With r2SCAN, we obtain for YbAg (Pm-3m) a cell volume per atom of 24 Å³/atom. Experimentally, it has a volume of 24.89 Å³/atom (diffraction).